Simulation summary

formula	symmetry	system	experimental value	functional	remark	result
zinc-blende GaP	F-43m	-	band gap = 2.24 eV (p-type)	GGA-PBEsol	-	theoretical bandgap energy 1.45 eV
MgTe2	Pa-3	lattice fixed to that of RuTe2	-	GGA-PBEsol	-	mean NN distance 2.650 Å; mean bond length between the Mg site and its 6 nearest neighbours 2.650 Å
HfTiC	Cmmm	-	-	LDA	doubtful: it includes the strain energy of another functional's geometry	ΔHf -0.68 eV atom⁻¹
MgInAlO4	R3m	-	-	LDA	-	theoretical bandgap energy 2.59 eV
CsRb3Br4	Pm-3m	-	-	PET-OMAD-S (machine-learned potential)	-	ΔHf -1.85 eV atom⁻¹
HfPtSi	F-43m	-	HfPtSi (Pnma): volume = 15.91 Å³/atom (diffraction)	rSCAN	-	volume per atom 18.6 A^3/atom
LiF	Fm-3m	-0.5% biaxial strain in the (111) plane	unstrained LiF (Fm-3m): volume = 8.17 Å³/atom (diffraction)	PBEsol+D3(BJ)	-	volume per atom 8.0 A^3/atom
zincblende ZnS	F-43m	-	band gap = 3.66 eV (zincblende, 300 K)	GW (G0W0@PBEsol)	-	theoretical bandgap energy 3.38 eV
SiC	P63/mmc	-	SiC (R3m): volume = 10.33 Å³/atom (diffraction)	GFN1-xTB (tight binding)	-	volume per atom 9.6 A^3/atom
ε-ZrH2	I4/mmm	-	volume = 9.13 Å³/atom (diffraction)	GGA-PBE	-	volume per atom 9.2 A^3/atom
otavite (CdCO3)	R-3c	+1.5% uniaxial deformation along [0001], cell otherwise fixed	-	HSE	-	theoretical smallest direct gap 5.580 eV
Mg2GeO4	Fd-3m	+2.25% equibiaxial strain in (001)	unstrained Mg2GeO4 (Fd-3m): volume = 10.01 Å³/atom (diffraction)	PET-MAD-S 1.6 (machine-learned potential)	-	volume per atom 10.3 A^3/atom
NaSbF6	Fm-3m	uniaxial strain ∥ [111]: -1.5%	-	GGA-PBEsol	-	strain-induced change in total energy 0.348 meV/atom; applied uniaxial stress (σ > 0 for tension) -0.202 GPa
ordered AlSe0.5S0.5	R3m	-	-	LDA	without LO-TO splitting	maximum zone-center phonon frequency (no LO-TO splitting) 481 cm^-1
Hf2VN3	P-3m1	-	-	GGA-PBEsol	doubtful; without LO-TO splitting	maximum zone-center phonon frequency (no LO-TO splitting) 572 cm^-1
TaGa3	I4/mmm	-	-	optB88-vdW	doubtful	avg. Fermi velocity vF 3.676 10⁵ m/s